Computed values

When MnRh4CuGa2 [P4/mmm, no. 123] is calculated with PET-OMat-S (machine-learned potential), the mean atomic volume is 13.6 Å³ per atom.
When Sc2In2P3F3 [C2, no. 5] (+1.5% uniaxial strain along [010]) is calculated with hybrid DFT (HSE06), the longest P bond length in the first coordination shell is 2.714 angstrom and the ⟨ε_⊥⟩ is -0.631 %.
We ran rev-vdW-DF2 on WSe2 (tungsten diselenide) [P-6m2, no. 187] (at 4 GPa) and found that its mean atomic volume is 20.8 Å³ per atom. In the lab, WSe2 (P63/mmc) at ambient pressure shows a volume of 20.15 Å³/atom (diffraction).
We ran DFT-LDA on ZrSi3 [Pm-3m] and found that its D(E) averaged from about 0.4 eV below to about 0.4 eV above E_F is 0.497 states/eV per atom, its G_VRH is 46.67 GPa, its Hill-averaged Young's modulus is 124.6 GPa, its stiffness matrix element C11 is 173.0 GPa, its stiffness matrix element C12 is 100.7 GPa and its stiffness matrix element C13 is 109.6 GPa.
When AuGaTe2 [I4/mcm, no. 140] is calculated with PET-MAD-S 1.6 (machine-learned potential) (remark: doubtful: it relaxed to a cell whose proportions differ from the given one's by over 8%; without LO-TO splitting), the highest optical phonon frequency at Γ is 232 cm⁻¹.
When Au5Pt [P-62m, no. 189] is calculated with r2SCAN-L, the mean atomic volume is 17.7 Å³ per atom.
We ran vdW-DF2 on monoclinic zirconium dioxide [P21/c, no. 14] (+2.25% shear strain between [100] and [010]) (remark: doubtful) and found that its hole eff. mass (directional harmonic avg.) is 2.518 m₀.
We ran DFT (r2SCAN) on LaRhSiP [P4/nmm, no. 129] and found that its density is 6.242 g/cm^3, its average nearest-neighbour interatomic distance is 2.465 angstrom, its cell parameter a is 4.153 angstrom, its c-axis lattice parameter is 9.282 angstrom and its average distance from the Rh site to its 4 nearest neighbors is 2.383 angstrom.
When Co5Ni4 [I4/mmm] is calculated with MEAM (force field), the mean atomic volume is 11.0 Å³ per atom.
We ran DFT (PBEsol) on KBe2BO3F2 [R32, no. 155] (remark: doubtful) and found that its hole eff. mass (directional harmonic avg.) is 2.560 m₀.
When Hf6Ga2B [P4/mmm] is calculated with DFT (PBEsol), the mean atomic volume is 18.8 Å³ per atom.
We ran mBEEF on NiRu [Pm-3m, no. 221] (on the lattice of NiCu) and found that its net magnetization is 0.00 Bohr magnetons per atom.
We ran DFT (r2SCAN) on PdPt3In4 [Im-3m] (+1.5% uniaxial strain along [110], other dimensions held) and found that its D(E) averaged from about 0.2 eV below to about 0.2 eV above E_F is 0.318 states/eV per atom, its energy relative to the unstrained structure is 2.599 meV/atom and its σ_uniaxial (tensile > 0) is 2.995 GPa.
We ran HSE06+BSE on wurtzite BeO [P63mc] (+3.6% shear strain between [11-20] and [1-100]) and found that its ground-state direct-exciton binding energy is 0.655 eV, its lowest bright exciton energy is 8.899 eV and its refractive index n at 589 nm with electron-hole interaction is 1.791. Experiment gives unstrained BeO (hexagonal, P63mc) a refractive index of 1.72 (at 589 nm). Experiment gives unstrained BeO (wurtzite, P63mc) an exciton binding energy of 175 meV.
We ran DFT (PBEsol) on Ag2HgSnSe4 [Pmn21, no. 31] (-1% uniaxial strain along [001]) and found that its energy relative to the unstrained structure is 0.509 meV/atom and its σ_uniaxial (tensile > 0) is -0.582 GPa.
We ran AM05 on Ag3ReF7 [Cm, no. 8] and found that its D(E) averaged from about 0.4 eV below to about 0.4 eV above E_F is 0.323 states/eV per atom, its spin polarisation in the vicinity of the Fermi level is 91.08 % and its highest spin magnetic moment among all atomic sites is 2.401 μ_B.
When Hf11Ru [Immm, no. 71] is calculated with DFT (PBEsol), the mean atomic volume is 20.7 Å³ per atom.
We ran AM05 on WRhNi2 [I4/mmm, no. 139] and found that its mean atomic volume is 12.3 Å³ per atom.
We ran PET-OMat-S (machine-learned potential) on CrCo2Ge [P4/mmm, no. 123] (+1.6% biaxial strain in the (110) plane, other dimensions held) and found that its energy relative to the unstrained structure is 7.016 meV/atom and its mean in-plane stress (negative in compression) is 5.538 GPa.
When Ca3Ag2Sn2Sb4 [P-3m1, no. 164] is calculated with TM, the computed bandgap energy is 0.00 eV.
We ran PET-OMAD-S (machine-learned potential) on V6C3O [R3] and found that its G_VRH is 118.2 GPa, its Hill-averaged Young's modulus is 307.3 GPa, its stiffness matrix element C11 is 388.2 GPa, its stiffness matrix element C12 is 172.4 GPa, its stiffness matrix element C13 is 192.8 GPa and its stiffness matrix element C33 is 412.9 GPa.
When U2Zr [P6/mmm, no. 191] is calculated with optB88-vdW (remark: doubtful: it includes the strain energy of another functional's geometry), the formation energy per atom is 0.09 eV per atom.
When ScIn2Al2N5 [R3m, no. 160] (on the lattice of ScIn2Ga2N5) is calculated with hybrid DFT (HSE06), the computed smallest direct gap is 1.813 eV.
When Zr3PO [R-3] is calculated with DFT (r2SCAN), the formation energy per atom is -1.66 eV per atom.
When tungstenite (tungsten disulphide) [P63/mmc, no. 194] (+3.6% shear strain between [11-20] and [1-100]) is calculated with MVS, the hole eff. mass (directional harmonic avg.) is 0.675 m₀. Experimentally, WS2 (single layer, P63/mmc) has a hole mass of 0.39 m_e (monolayer, film, 300 K, parabolic fit of ARPES bands).
When Au2Mg3 [R-3m, no. 166] is calculated with vdW-DF-cx, the D(E) averaged from about 0.2 eV below to about 0.2 eV above E_F is 0.365 states/eV per atom.
We ran DFT (r2SCAN) on Sc4Sb2PSe [P4/mmm, no. 123] and found that its cell parameter a is 5.652 angstrom, its c-axis lattice parameter is 5.659 angstrom, its density is 4.898 g/cm^3 and its average nearest-neighbour interatomic distance is 2.826 angstrom.
We ran DFT (r2SCAN) on ZrTa3Si2 [Fmm2, no. 42] and found that its mean atomic volume is 16.7 Å³ per atom.
When BaIr2Tl5 [Immm, no. 71] is calculated with DFT (r2SCAN), the D(E) averaged from about 0.2 eV below to about 0.2 eV above E_F is 0.471 states/eV per atom.
We ran DFT (r2SCAN) on ordered Sn0.375Si0.625 [Pmm2, no. 25] and found that its density is 4.105 g/cm^3, its average nearest-neighbour interatomic distance is 2.478 angstrom, its cell parameter a is 4.102 angstrom, its lattice constant b is 4.141 angstrom, its c-axis lattice parameter is 11.82 angstrom and its average distance from the Sn site to its 4 nearest neighbors is 2.635 angstrom.
We ran hybrid DFT (HSE06) on BaGdFe4O7 [I-4, no. 82] and found that its net magnetization is 1.85 Bohr magnetons per atom.
We ran DFT (PBEsol) on CdSb2 [Pa-3, no. 205] and found that its D(E) averaged from about 0.4 eV below to about 0.4 eV above E_F is 0.594 states/eV per atom and its E − E(I4122) is 131.1 meV/atom.